Calculated properties

According to r²SCAN, Ag1 Cu6 Ni2 Sn3 (space group #44) (P = 5 GPa) has a theoretical energy band gap of 0.00 eV.
At the CAM-B3LYP level, Al2 As2 Ca1 (space group #166) (strained +3.6% in shear between [1-100] and [11-20]) shows a theoretical energy band gap of 3.24 eV.
At the r2SCAN+D3(BJ) level, S2 Se4 Sn1 Ta2 (space group #156) shows a formation enthalpy of -0.69 eV per atom.
According to HSE, As2 In2 S1 Se1 Zn2 (space group #6) (strained +1.12% in shear between [100] and [010]) has a theoretical minimum direct band gap of 0.962 eV and a median energy of optical transitions of 5.193 eV.
At the rVV10 level, O6 Pd2 Se1 Te1 (space group #8) shows a theoretical minimum direct band gap of 0.893 eV.
At the DFT-LDA level, Rb3 Te4 V1 (space group #217) (remark: without LO-TO splitting) shows a maximum zone-center phonon frequency (no LO-TO splitting) of 305 cm^-1.
At the MACE-MPA-0 (machine-learned potential) level, Ti2NiAl3 (space group R-3m) shows a volume per atom of 14.8 Å^3/atom.
At the SevenNet-l3i5 (machine-learned potential) level, A15 Cr3Rh (space group Pm-3n) (+0.5% biaxial strain in the (001) plane) shows an energy difference ΔE with respect to the unstrained lattice of 0.829 meV/atom and a mean biaxial stress (tension positive) of 2.086 GPa.
According to r²SCAN, Ni3 Ta2 (space group #129) has an average DOS within approximately ±0.2 eV of the Fermi level of 0.438 states/eV per atom.
At the LAK level, S6 Se1 Sn4 Te1 (space group #156) (fixed Zr4S6SeTe cell) shows an average DOS within approximately ±0.4 eV of the Fermi level of 0.135 states/eV per atom.
According to BEEF-vdW, Zr2HgAl (space group I4/mmm) has a volume per atom of 20.6 Å^3/atom.
At the vdW-DF3-opt2 level, Co2 Cu1 Hf4 (space group #166) shows an average DOS within approximately ±0.2 eV of the Fermi level of 1.017 states/eV per atom.
At the PBEsol+DMFT level, Fe1 Ir1 Nb2 (space group #123) shows a max. long-lived d moment (PM state) of 0.879 Bohr magnetons, a maximum instantaneous local moment of a d shell of 1.966 Bohr magnetons and a mass enhancement m*/m of 1.621.
According to PET-MAD-S 1.6 (machine-learned potential), Hf2 In3 Sc1 (space group #65) has a formation enthalpy of -0.32 eV per atom.
At the HSE level, Hf1 O4 Si1 (space group #65) shows a lattice constant a of 6.296 Å, a lattice constant b of 6.492 Å, a cell parameter along the c axis of 2.945 Å, a crystal density of 7.464 g/cm3, a ⟨dNN⟩ of 1.840 Å and a d_min(Hf–first shell) of 2.027 Å. Experiment gives Hf1 O4 Si1 (hafnon, I41/amd) a density of 6.97 g/cm³ (calculated from X-ray cell, synthetic).
According to rev-vdW-DF2, beta-As2Te3 has a volume per atom of 28.1 Å^3/atom. Experiment gives As2Te3 (C2/m) a volume of 28.35 Å³/atom (300 K, diffraction).
At the LAK level, Pt2 Si3 (space group #194) ((10-10) biaxial strain, ε = +3%) shows an average DOS within approximately ±0.2 eV of the Fermi level of 0.270 states/eV per atom.
At the r²SCAN level, F6 Rh1 Tl2 (space group #225) (-2% uniaxial strain parallel to [110]) shows a net magnetization of 0.11 μ_B/atom.
According to r²SCAN, I1 La2 O4 Yb1 (space group #123) ((001) biaxial strain, ε = +1%) (remark: 4f levels left out) has an energy difference ΔE with respect to the unstrained lattice of 2.168 meV/atom and a mean biaxial stress (tension positive) of 1.928 GPa.
At the DFT-LDA level, a nanosheet of Cl1 Te1 Y1 (fixed BiTeCl cell) (remark: doubtful) shows a VBM depth below vacuum of 6.27 eV.
At the PBEsol+DMFT level, Co2 Rh1 Sc3 (space group #139) (I4/mmm ordered phase, 56% dissimilar pairs) shows a max. long-lived d moment (PM state) of 0.218 Bohr magnetons, a maximum instantaneous local moment of a d shell of 1.420 Bohr magnetons and a mass enhancement m*/m of 1.393.
At the LDA (VWN) level, Hf1 Rh1 (space group #123) (fixed TiRh cell) shows an average DOS within approximately ±0.2 eV of the Fermi level of 0.840 states/eV per atom and an average band velocity magnitude at EF of 5.236 10⁵ m/s.
At the mBEEF level, Na2 Ni1 O4 Pd1 (space group #10) (moments aligned ↑↑↓) shows a net magnetization of 0.08 μ_B/atom.
At the TM level, Mg2 S3 Te1 Zn2 (space group #47) shows an average DOS within approximately ±0.2 eV of the Fermi level of 0.093 states/eV per atom.
At the r2SCAN-L level, Ca2MgNi4Al3 (space group P-4m2) shows an average DOS within approximately ±0.2 eV of the Fermi level of 0.579 states/eV per atom.
At the optB88-vdW level, Ag1 Ga1 S2 (space group #166) shows a conduction-band effective mass of 0.16 m0.
According to r2SCAN+D3(BJ), Ga4 S2 Se1 Te1 (space group #1) has a mh* (harmonic average over directions) of 0.446 m0.
At the r²SCAN level, Ge1 N4 O2 Sn1 Ti8 (space group #44) ((001) biaxial strain, ε = -2.4%) shows an average DOS within approximately ±0.4 eV of the Fermi level of 0.479 states/eV per atom and a mean biaxial stress (tension positive) of -10.00 GPa.
At the r²SCAN level, BaCaCu8P4 (space group C2/m) (-0.75% biaxial strain in the (100) plane) shows a longest Ba–neighbour distance in the first coordination sphere of 3.490 Å and an ε⊥ (normal to the (100) plane) of 0.432 %.
At the r²SCAN level, YAlGeO5 (space group Pbam) (+4.5% biaxial strain in the (010) plane) shows an energy difference ΔE with respect to the unstrained lattice of 41.76 meV/atom and a mean biaxial stress (tension positive) of 12.99 GPa.
According to GGA-PBEsol, Bi1 Cs1 S1 Se1 (space group #160) ((0001) biaxial strain, ε = +1.6%) has a conduction-band effective mass of 0.19 m0.
According to GGA-PBEsol, Ga3 Ti1 Zr2 (space group #123) has a formation enthalpy of -0.46 eV per atom.